First-principles data

1. CdNi₄Pd₂Zn₅ (I4/mmm): r²SCAN N(E) within ~0.4 eV of EF 0.355 states/eV per atom, Γ-point frequency of the computational cell's topmost phonon branch 239.3 cm^-1, alloy formation enthalpy from the P4/mmm parent compounds PdNi₂Zn₃ and PdNi₂Cd₃ 24.73 meV/atom
2. Eu₂Pd₃ (Immm): r²SCAN (remark: without LO-TO splitting) ω_max(Γ) 188 cm^-1
3. AlB2-type chromium diboride (P6/mmm), under +1.5% shear between [11̄00] and [112̄0]: PBEsol (remark: without LO-TO splitting) ω_max(Γ) 958 cm^-1
4. Ag5BiF8 (C2/m), on the lattice of Ag5InF8: r²SCAN (remark: without LO-TO splitting) ω_max(Γ) 409 cm^-1
5. Pd2B (Pnnm), -1.2% biaxial strain in the (100) plane: HSE06 atomic volume 12.5 Å³ per atom [experiment: unstrained Pd2B (Pnnm): volume 12.47 Å³/atom (diffraction)]
6. BaGa₄Si₃ (P4/mmm): PET-OMat-S (machine-learned potential) (remark: without LO-TO splitting) ω_max(Γ) 327 cm^-1
7. B₆Nb₂Sc (P6/mmm): BEEF-vdW heat of formation -0.86 eV/atom
8. W3Ti (P4/mmm): r²SCAN volumetric mass density 15.70 g/cc, mean nearest-neighbour (NN) spacing 2.741 angstrom, lattice constant a 4.485 angstrom, cell length c 3.152 angstrom, average of the 8 shortest interatomic distances from the Ti site 2.741 angstrom
9. AsGa₂P (Pmc2₁): HSE06 atomic volume 21.6 Å³ per atom
10. Mg₃SSeTe₂Zn (Pm): PET-MAD-S 1.6 (machine-learned potential) atomic volume 27.6 Å³ per atom
11. tetragonal AsCu₃S₄: HSE06 (remark: without LO-TO splitting) ω_max(Γ) 379 cm^-1
12. α-beryllium sulphate, under an applied pressure of 1.5 GPa: PET-MAD-S 1.6 (machine-learned potential) atomic volume 11.2 Å³ per atom [experiment: BeSO4 (I-4) at ambient pressure: volume 11.59 Å³/atom (diffraction)]
13. CuLaLu₂ (P4mm): BEEF-vdW heat of formation -0.07 eV/atom
14. WRu (Pmma), on the lattice of WPt: HSE06 N(E) within ~0.2 eV of EF 0.914 states/eV per atom, average Fermi velocity 4.100 10⁵ m/s
15. Ba2CaPbSe4 (P2/m): r²SCAN (remark: doubtful) harmonic average of the effective mass of holes over crystal directions 0.617 m0
16. AgPt₃ (P4/mmm): r²SCAN atomic volume 15.7 Å³ per atom [experiment: AgPt3 (Pm-3m): volume 14.83 Å³/atom (diffraction)]
17. Al₃AsInSb₃ (Cm), under an applied pressure of 1 GPa: r²SCAN lowest optical phonon frequency at Γ (imaginary shown as negative) 40.71 cm^-1
18. yttrium(III) sulfide (Y₂S₃) (P3̄m1): r2SCAN+rVV10 atomic volume 25.2 Å³ per atom [experiment: Y2S3 (P21/m): volume 23.57 Å³/atom (293 K, diffraction)]
19. MgCd3Te4 (P3m1): evGW0@r2SCAN calculated energy gap 2.12 eV
20. Al5AsSb4 (Imm2): HLE16 (remark: doubtful) mean high-frequency relative permittivity 9.582, orientationally averaged refractive index in the long-wavelength limit 3.095
21. GeRu₂Zr (P4/mmm): HSE06 atomic volume 15.0 Å³ per atom
22. ZrTe2 (R-3m), +1.2% uniaxial strain along [11-20]: r2SCAN+D3(BJ) (remark: without LO-TO splitting) ω_max(Γ) 213 cm^-1
23. Be₂MgP₂ (P3̄m1): PET-OMat-S (machine-learned potential) heat of formation -0.49 eV/atom
24. CuMg₂Zr (P4/mmm): SevenNet-0 (machine-learned potential) (remark: doubtful: it relaxed to a cell whose proportions differ from the given one's by over 8%) incompressibility 67 GPa
25. Ga3AlN4 (I-42m), -3% uniaxial strain along [001]: r²SCAN (remark: without LO-TO splitting) ω_max(Γ) 723 cm^-1
26. YZrN2 (P4/mmm): MACE-MPA-0 (machine-learned potential) incompressibility 205 GPa
27. CsCl-type CoSi (Pm-3m), -2.25% biaxial strain in the (001) plane: r²SCAN lowest optical phonon frequency at Γ (imaginary shown as negative) 291.7 cm^-1
28. β′-molybdenum(VI) oxide: PBEsol (remark: without LO-TO splitting) ω_max(Γ) 1018 cm^-1 [experiment: MoO3 (Pnma): highest zone-centre phonon 996 cm⁻¹ (298 K, b_u Mo-O1 stretch, infrared spectroscopy)]
29. lead hafnate (PbHfO₃) (P2₁/m): r²SCAN heat of formation -2.82 eV/atom
30. Ba3S2Se (P-3m1): MS-B86bl harmonic average of the effective mass of holes over crystal directions 0.706 m0
31. chalcopyrite magnesium silicon nitride, +3% isotropic strain within the (001) plane: DD-RSH-CAM calculated Eg (direct) 5.891 eV [experiment: MgSiN2 (Pna21): smallest direct gap 6.35 eV (film, optical transmittance)]
32. Ga₂SbSe (R3̄m): PET-OMat-S (machine-learned potential) (remark: without LO-TO splitting) ω_max(Γ) 147 cm^-1